Calculated properties

HSE12s predicts that a substitutional Bi impurity at the Ge site (Bi_Ge) (4-fold site) in ordered SnGe₁.₅Si₀.₅N₄ [Imm2] (sublattice concentration 1/6) has a calculated largest energy gap near the Fermi level of 0.462 eV and a calculated occupied-unoccupied gap of 0.000 eV.
optB88-vdW gives MgRh2Al [P4/mmm] an electronic DOS in a window of about ±0.4 eV centered on the Fermi energy of 0.310 states/eV per atom.
DFT (PBEsol) gives MnV₄W₃ [P4/mmm] an electronic DOS in a window of about ±0.2 eV centered on the Fermi energy of 0.577 states/eV per atom, a G_VRH of 91.72 GPa, an aggregate Young's modulus Y (VRH) of 246.4 GPa, an elastic stiffness c11 of 430.6 GPa, an elastic stiffness c12 of 181.6 GPa and an elastic stiffness c13 of 172.1 GPa.
r2SCAN meta-GGA gives Cr₂N₅Zr₃(100) surface [C2/m] (17.5 Å slab) an electron work function of 4.19 eV.
N12 predicts that ordered Sb₂Se₁.₂₅S₀.₂₅Te₁.₅ [Cm] (remark: doubtful: it includes the strain energy of another functional's geometry) has a mixing energy relative to Sb₄Se₃Te₃ and Sb₄S₃Te₃ in the R3m structure of -1.077 meV atom⁻¹.
DFT (PBEsol) predicts that EuGe2-type BaSi₂ has an electronic DOS in a window of about ±0.4 eV centered on the Fermi energy of 0.378 states/eV per atom.
HSEsol predicts that a substitutional Sb impurity at the S site (Sb_S) in ordered Mg₀.₂₅Zn₀.₇₅S [I-42m] (sublattice concentration 1/16) (remark: doubtful) has a calculated largest energy gap near the Fermi level of 1.368 eV, a cell spin magnetic moment of 1 μ_B and a max. atomic spin moment m_s of 0.454 μ_B. In the lab, Mg0.25Zn0.75S (alloy, P63mc) shows a band gap of 3.95 eV (film, 300 K, optical transmission).
PBEsol+DMFT gives B₂Nb₂Ti(101) surface [P4/mbm] (11.5 Å slab) a long-time d-shell moment in the paramagnet (maximum over sites) of 0.240 μ_B, an instantaneous d-shell moment (maximum over sites) of 1.767 μ_B and a quasiparticle mass enhancement of 1.135.
PET-OMat-S (machine-learned potential) gives CoFeZn [I4mm] a lowest q = 0 optical phonon frequency ν_opt (minus sign if imaginary) of 199.0 1/cm.
r2SCAN meta-GGA predicts that Ag₅CuNi₈ [Amm2] has an electronic DOS in a window of about ±0.4 eV centered on the Fermi energy of 0.838 states/eV per atom, a spin polarisation of the electronic states near the Fermi level of -66.27 %, a max. atomic spin moment m_s of 0.747 μ_B and a mixing energy relative to Ni₄Cu₃ and Ni₄Ag₃ in the I4/mmm structure of 25.57 meV atom⁻¹.
BLYP gives CFeGe₂MnSc₂ [Cm] an electronic DOS in a window of about ±0.2 eV centered on the Fermi energy of 0.700 states/eV per atom, a spin polarisation of the electronic states near the Fermi level of -2.08 % and a max. atomic spin moment m_s of 0.985 μ_B.
HISS predicts that a neutral vacant Cl site (Va_Cl) in a sheet of CaClO (24 atoms per supercell) has a calculated largest energy gap near the Fermi level of 4.120 eV, a calculated occupied-unoccupied gap of 4.120 eV, a cell spin magnetic moment of 1 μ_B and a max. atomic spin moment m_s of 0.520 μ_B.
MACE-MPA-0 (machine-learned potential) predicts that Al₆GaN₇ [Imm2] has a bulk modulus of 196 GPa.
vdW-DF2 gives Cd₂S₂TeZn(11-20) surface [P3m1] (6.2 Å slab) (remark: doubtful: it includes the strain energy of another functional's geometry) a surface energy per unit area of 0.24 J m⁻².
MS-B86bl predicts that a substitutional Lu impurity at the Sc site (Lu_Sc) (site 3 of 3) in In₂N₇Sc₃Y₂ [R3m] (sublattice concentration 1/9) (remark: doubtful: it includes the strain energy of another functional's geometry) has a substitution energy of 0.21 eV.
HSE12 predicts that FrLuS₂(11-20) surface [P6₃/mmc] (9.9 Å slab) has a CBM depth below vacuum of 1.27 eV.
TASK gives a substitutional Zr impurity at the Al site (Zr_Al) in purple gold (Al₂Au) (sublattice concentration 1/32) (remark: doubtful) an electronic DOS in a window of about ±0.4 eV centered on the Fermi energy of 0.291 states/eV per atom.
MGGAC predicts that the (110) surface of NbRhAu [I4mm] (4.7 Å film) has an electronic DOS in a window of about ±0.2 eV centered on the Fermi energy of 0.784 states/eV per atom.
optPBE-vdW predicts that As₂In₃P [Pm] has a cell volume per atom of 29.0 Å3/atom.
rev-vdW-DF2 predicts that ScSiTe₅Y₄ [C2/m] (remark: doubtful: it includes the strain energy of another functional's geometry) has a heat of formation of -1.40 eV/atom.
DFT (PBEsol) gives ordered Rb₀.₈K₀.₂F(100) surface [I4/mmm] (5.9 Å slab) an ionization potential (IP) of 5.24 eV.
DFT (PBEsol) gives Rh substituting for Nb in Ca2Nb2O7 [Fd-3m] (1 in 8) a substitution energy of 8.00 eV.
MACE-MPA-0 (machine-learned potential) predicts that a substitutional Hf impurity at the Y site (Hf_Y) in Au₂RhY [P4/mmm] (sublattice concentration 1/8) has a substitution energy of 0.28 eV.
HSE06 hybrid DFT gives GeKNO(100) surface [Pca2₁] (11.5 Å slab) a CBM depth below vacuum of 1.79 eV.